cubic perovskite SrNbO3 (Pm-3m, #221), -1% isotropic strain within the (001) plane / WC / atomic volume 12.9 Å³ per atom [observed: unstrained SrNbO3 (Pnma): volume = 13.07 Å³/atom (diffraction)]
CuZnS2 (P-4m2, #115) / PET-OMat-S (machine-learned potential) / E_f -0.46 eV per atom
ZnIn2Te4 (I-4), -0.8% biaxial strain in the (001) plane / PET-MAD-S 1.6 (machine-learned potential) / atomic volume 33.9 Å³ per atom
AlNbCSi (R3m, #160) / DFT (PBEsol) / D(E) averaged from about 0.2 eV below to about 0.2 eV above EF 0.282 states/eV per atom / mean magnitude of the group velocity on the Fermi surface 5.864 10⁵ m/s
PbCuTiO4 (I4mm) / MACE-MPA-0 (machine-learned potential) (remark: doubtful: it includes the strain energy of another functional's geometry) / E_f -1.64 eV per atom
ScGa3O6 (P-3m1, #164) / DFT (PBE) / atomic volume 11.0 Å³ per atom
γ-TiCu (P4/nmm), +0.8% uniaxial strain along [100] / SevenNet-l3i5 (machine-learned potential) / strain energy Es 0.165 meV atom⁻¹ / axial stress under uniaxial loading (tensile positive) 0.463 GPa
MnRu3B2C2 (P-6m2) / SevenNet-l3i5 (machine-learned potential) (remark: without LO-TO splitting) / highest phonon wavenumber at q = 0 (without LO–TO splitting) 697 1/cm
FeCoCdPb (P4mm, #99) / SevenNet-l3i5 (machine-learned potential) / E_f 0.46 eV per atom
TaSiC2 (P3m1) / MACE-MPA-0 (machine-learned potential) / lowest zone-center optical phonon frequency (negative if imaginary) 35.31 1/cm
SnTiO4 (F-43m, #216) / rigid-ion Morse (force field) / atomic volume 26.0 Å³ per atom
BaPb (Cmcm, #63) / WC / D(E) averaged from about 0.2 eV below to about 0.2 eV above EF 0.424 states/eV per atom
magnesium metasilicate (MgSiO3) (C2/m, #12) / GW (G₀W₀@PBE) / calculated band gap 7.19 eV [observed: MgSiO3 (enstatite, Pbca): band gap = 8.8 eV (300 K, normal-incidence specular reflectance)]
Y2GeSiO7 (Cm, #8), -1.5% axial strain in the [001] direction / MACE-MPA-0 (machine-learned potential) / strain energy Es 1.023 meV atom⁻¹ / axial stress under uniaxial loading (tensile positive) -1.548 GPa
GeSi3 (P3m1), -1.2% biaxial strain in the (0001) plane / DFT (PBE) / unit-cell edge length a 3.849 Å / lattice parameter c 19.39 Å / ρ 3.141 g/cm3 / average nearest-neighbor distance 2.372 Å / smallest first-neighbour distance of silicon 2.360 Å / longest Si–neighbour distance in the first coordination sphere 2.426 Å
HgPbO3 (Cmcm, #63) / r2SCAN+rVV10 (remark: doubtful) / D(E) averaged from about 0.2 eV below to about 0.2 eV above EF 0.064 states/eV per atom
MgCdTe2 (P3m1) / DFT (PBEsol) (remark: without LO-TO splitting) / highest phonon wavenumber at q = 0 (without LO–TO splitting) 245 1/cm
InSc2N3 (P3m1, #156), in the unit cell of InGa2N3 / mBJ / me* 0.45 mₑ
Ge3Si3N8 (P-6, #174), -0.5% axial strain in the [0001] direction / HSE06@PBE / calculated band gap 4.77 eV
Ga2TeS (R-3m, #166) / DFT (PBE) (remark: without LO-TO splitting) / highest phonon wavenumber at q = 0 (without LO–TO splitting) 166 1/cm
NbMoO4 (Cmmm, #65) / PBE+U / calculated band gap 0.00 eV
TaWMo2N4 (P3m1) / DFT (PBEsol) / unit-cell edge length a 2.846 Å / lattice parameter c 11.45 Å / ρ 12.67 g/cm3 / average nearest-neighbor distance 2.152 Å / smallest first-neighbour distance of nitrogen 2.125 Å / longest N–neighbour distance in the first coordination sphere 2.256 Å
PdNiGeSi (Pmn2_1, #31) / DFT (PBE) / E_f -0.40 eV per atom
RuIr (P-6m2, #187), biaxially strained by -3% in the (0001) plane, cell otherwise fixed / RPBE / calculated band gap 0.00 eV